SiO2 in P21/c, -2.4% biaxial strain in the (001) plane by r²SCAN -> strain energy per atom 0.932 meV per atom, direction-averaged in-plane stress σ$_{ip}$ (positive for tension) -0.669 GPa
ordered Cd$_{0.5}$Zn$_{0.5}$Se$_{0.5}$Te$_{0.5}$ in P3m1, trigonal, -1.5% biaxial strain in the (0001) plane by B3LYP -> atomic volume 29.8 Å^3/atom
ordered WS$_{0.75}$Se$_{1.25}$ in P3m1, trigonal, +1.2% biaxial strain in the (0001) plane by rVV10 -> atomic volume 20.7 Å^3/atom
CdInPS in R3m, rhombohedral, -1.2% uniaxial strain along [0001] by LDA -> theoretical bandgap energy 0.52 eV
ZnTl$_2$ in I4/mcm, tetragonal by PET-OMat-S (machine-learned potential) -> bulk modulus B$_0$ 30 GPa
griceite (LiF), -1.6% biaxial strain in the (110) plane by LDA -> atomic volume 7.6 Å^3/atom; vs measured: unstrained LiF (Fm-3m): volume = 8.17 Å³/atom (diffraction)
Al$_3$NP$_2$ in Imm2, orthorhombic, at 20 GPa by r²SCAN -> theoretical bandgap energy 0.18 eV
InGaAlN3 in P3m1, at 10 GPa by r²SCANh -> theoretical E$_g$ (direct) 2.038 eV
ordered Mg$_{0.25}$Zn$_{0.75}$O in I4/mmm, tetragonal by r²SCAN -> median optical transition energy 9.020 eV
AgAuBr2Cl2 in P-1, -1.5% biaxial strain in the (001) plane by rVV10 -> lowest ω$_{opt}$(Γ) (< 0 if imaginary) 26.27 1/cm
CoPdO$_2$ delafossite by r²SCAN -> formation energy per atom -1.08 eV/atom
SrAl$_2$O$_4$ in Fd-3m, cubic by r²SCAN+rVV10 -> harmonic mean of the directional hole effective masses 1.993 m0
ScNiCoIn in F-43m, cubic, on the lattice of ScIrCoIn by rev-vdW-DF2+SOC -> magnetic moment per atom 0.23 μB per atom
Ga2S3 in Cmc21 by r²SCAN+D3(BJ)-ATM -> formation energy per atom -0.82 eV/atom; vs measured: Ga2S3 (Cc): formation enthalpy = -122.8 kcal/mol, or -1.065 eV/atom (298 K)
Zn3HgSSeTe2 in Cm by PBEsol -> electron effective mass m* 0.06 m0
VPt3 in Pm-3m, +1.5% uniaxial strain along [001] by CHGNet 0.3.0 (machine-learned potential) -> strain energy per atom 0.693 meV per atom, axial stress under uniaxial loading (tensile positive) 0.993 GPa
Rb$_2$GeCl$_2$Br$_4$ in C2/m, monoclinic by PET-MAD-S 1.6+D3(BJ) (machine-learned potential) (remark: doubtful) -> formation energy per atom -1.54 eV/atom
ordered Ga$_{0.25}$Al$_{0.75}$As$_{0.25}$Sb$_{0.75}$ in R3m, rhombohedral by r²SCAN -> lowest ω$_{opt}$(Γ) (< 0 if imaginary) 43.53 1/cm
In$_3$S$_2$ in C2/m, monoclinic by HSE06 -> theoretical bandgap energy 0.00 eV
BaMgS$_2$O$_8$ in R-3, rhombohedral, +2.4% biaxial strain in the (10-10) plane by HSE06 -> theoretical bandgap energy 7.91 eV
BiPTe$_2$Br$_2$ in Pm, monoclinic by LDA -> atomic volume 29.6 Å^3/atom
full-Heusler FeCo$_2$Ga, +0.8% biaxial strain in the (001) plane by optB86b-vdW -> atomic volume 11.5 Å^3/atom; vs measured: unstrained FeCo2Ga (Fm-3m): volume = 11.80 Å³/atom (diffraction)
YScIn$_2$N$_4$ in Pmm2, orthorhombic by PET-OMat-S+D3(BJ) (machine-learned potential) -> bulk modulus B$_0$ 170 GPa
Sc$_2$ZnO$_4$ in R3m, rhombohedral, at 12 GPa by r²SCAN (remark: without LO-TO splitting) -> maximum zone-center phonon frequency (no LO-TO splitting) 725 1/cm